First-principles data

HSEsol+SOC gives monoclinic InAl3P2Sb2 (Cm) (cell parameters taken from GaAl3P2Sb2) a calculated E_gap of 1.28 eV. LDA (VWN) gives orthorhombic TaIr (Pnma) a calculated E_gap of 0.00 eV. SCC-DFTB (tight binding) predicts that monoclinic Si (C2/m) has a volume of 21.2 Å^3/atom. Experimentally, Si (Fd-3m) has a volume of 20.02 Å³/atom (300 K, diffraction). HISS gives Ga2NSb (Pmc21) (+1.2% uniaxial strain along [100]) a DOS within ~0.2 eV of EF of 0.093 states/eV per atom, an energy relative to the unstrained structure of 1.119 meV per atom and an axial stress under uniaxial loading (tensile positive) of 1.595 GPa. DFT-PBEsol predicts that orthorhombic BaY2O4 (Cmcm) (remark: doubtful) has a reciprocal of the direction-averaged inverse hole effective mass of 2.574 mₑ. PET-MAD-S 1.6 (machine-learned potential) gives rhombohedral ordered GaP0.8Sb0.2 (R3m) (at 4.5 gigapascals) a volume of 20.6 Å^3/atom. HSE06+D3 predicts that gamma-GaSe (R3m) has a calculated E_gap of 1.90 eV. When it is measured, the band gap is 2.0 eV. r²SCAN+D3(BJ)-ATM gives PtN2 (Pa-3) (remark: without LO-TO splitting) a highest phonon wavenumber at q = 0 (without LO–TO splitting) of 909 cm⁻¹. Measurements on it find a highest zone-centre phonon of 891 cm⁻¹ (Raman). DFT-PBEsol gives LuTiN2 (R-3m) a lowest zone-centre optic mode frequency (negative when imaginary) of 167.9 cm⁻¹, a 300 K lattice-scattering resistivity in the basal plane of 17.28 micro-ohm cm, a 300 K lattice-scattering resistivity along c of 13.37 micro-ohm cm, an e-ph coupling constant of 0.438 and an electronic MFP λe (T = 300 K) of 6.863 nm. PET-OMAD-S (machine-learned potential) gives cubic LaO (Fm-3m) a VRH shear modulus G of 78.20 GPa, a VRH Young's modulus of 196.5 GPa, a stiffness matrix element C11 of 256.7 GPa, a stiffness matrix element C12 of 73.51 GPa, a stiffness matrix element C44 of 70.37 GPa and a highest Γ-point phonon frequency of the simulation cell of 271.2 cm⁻¹. BEEF-vdW gives tetragonal CaCo2P2 (I4/mmm) a volume of 14.2 Å^3/atom. optB86b-vdW gives cubic TiRu3C (Pm-3m) (cell parameters taken from ZrRu3C) a DOS within ~0.2 eV of EF of 0.310 states/eV per atom. DFT-HSE06 gives tetragonal NaAgGa2Te4 (I-4) an a of 6.658 Å, a lattice parameter c of 11.77 Å, a theoretical density of 4.968 g/cm^3, a mean nearest-neighbour (NN) spacing of 2.706 Å, a shortest Te nearest-neighbour distance of 2.627 Å and a maximum first-shell Te–neighbour separation r_max of 2.999 Å. DFT-HSE06 gives monoclinic AgHg2TlSe2S2 (Cm) a formation energy from the elements of -0.24 eV per atom. PET-MAD-S 1.6 (machine-learned potential) gives triclinic GePb2Si2C4Sn (P1) ([001] axis strained uniaxially by +0.5%) a lowest zone-centre optic mode frequency (negative when imaginary) of 85.24 cm⁻¹. r²SCAN+D3(BJ) predicts that HfZrS4 (P2/m) (-3% uniaxial strain along [010], other dimensions held) has a lowest zone-centre optic mode frequency (negative when imaginary) of 22.14 cm⁻¹. DFT-PBEsol predicts that orthorhombic TaPdIn (Cmcm) has a polycrystalline longitudinal elastic wave velocity vl of 4.304 km s⁻¹, a polycrystalline shear wave velocity of 2.013 km s⁻¹ and a θD from elastic constants of 260.8 K. DFT-r2SCAN predicts that rhombohedral In5N2As2Sb (R3m) has a calculated E_gap of 0.00 eV. DFT-PBEsol gives monoclinic LaScTa2O8 (C2) (under biaxial strain of -3% in the (100) plane, other dimensions fixed) (remark: without LO-TO splitting) a highest phonon wavenumber at q = 0 (without LO–TO splitting) of 827 cm⁻¹. DFT-PBEsol predicts that MgIn2SeS3 (P1) has a reciprocal of the direction-averaged inverse hole effective mass of 0.452 mₑ, a VRH shear modulus G of 15.39 GPa, a VRH Young's modulus of 39.36 GPa, a highest Γ-point phonon frequency of the simulation cell of 341.5 cm⁻¹, a ΔH_mix relative to MgIn2Se4 (I-4) and MgIn2S4 (I-4) of 1.222 meV per atom and a Poisson's ratio νH in the Hill approximation of 0.279. r²SCAN-L predicts that orthorhombic DySBr (Pmmn) has a net magnetic moment μ of 1.67 μB/atom. DFT (LDA) gives In2PdClBr3 (Amm2) a volume of 28.9 Å^3/atom. DFT-r2SCAN gives orthorhombic Al5As3Se3 (Pmm2) a reciprocal of the direction-averaged inverse hole effective mass of 0.981 mₑ. DFT-PBEsol gives rhombohedral Ca2Rh3As (R-3m) (-1% biaxial strain parallel to (0001)) a lowest zone-centre optic mode frequency (negative when imaginary) of 96.37 cm⁻¹.